Calculated properties

β-NNb₂ | DFT-PBEsol | cell length a: 5.260 Å | lattice constant c: 4.948 Å [lab value: a = 5.267, c = 4.987 Å]
Pb₃S₄Sn [Pm-3m, no. 221] | DFT (LDA) | volume: 25 A^3/atom
C₁₂Li [P6/mmm, no. 191] | DFT-r2SCAN | electronic density of states near the Fermi level (within about 0.4 eV): 0.121 states/eV per atom
CrN₃Ti₂ [P-3m1, no. 164], tungsten-on-chromium substitution, 1 of 4 replaced | DFT-PBEsol | substitution energy: 0.8 eV
S₄Se₂W₃ [Cm, no. 8], neutral sulfur monovacancy (site 3 of 4), 27-atom supercell, elemental reference states | DFT (LDA) (remark: doubtful: it includes the strain energy of another functional's geometry) | formation energy: 3.7 eV
NiSbSe [P213] | DFT-PBE | electronic density of states near the Fermi level (within about 0.4 eV): 0.449 states/eV per atom
SnSb2Te4 [R-3m], sheet, 1 layer | vdW-DF2 | electron affinity χ: 4.4 eV
B1 CZr | DFT-r2SCAN | cell length a: 4.713 Å | theoretical density: 6.550 g/cm^3 | mean distance to the closest neighbouring atom: 2.357 Å | separation of the closest pair of atoms: 2.357 Å [lab value: a = 4.7 Å, density 6.63 g/cm³ (298 K)]
defect stannite In₂Se₄Zn | DFT-r2SCAN | volume: 28 A^3/atom [lab value: In2Se4Zn (I-4): volume 26.60 Å³/atom (diffraction)]
As2Se3 [C2/m], sheet, 3 layers | PBE+D3(BJ) | mean distance to the closest neighbouring atom: 2.532 Å | distance between the outermost atomic planes: 19.03 Å | average interlayer distance d: 6.619 Å
As₂CaPd₂ (1 0 0) [I4/mmm, no. 139], 8.6 Å thin film | DFT-PBEsol | computed energy gap: 0.0 eV [lab value: bulk As2CaPd2 (I4/mmm): band gap 0 eV (a metal, no gap)]
B1 CHf | DFT-PBEsol | electronic density of states near the Fermi level (within about 0.4 eV): 0.140 states/eV per atom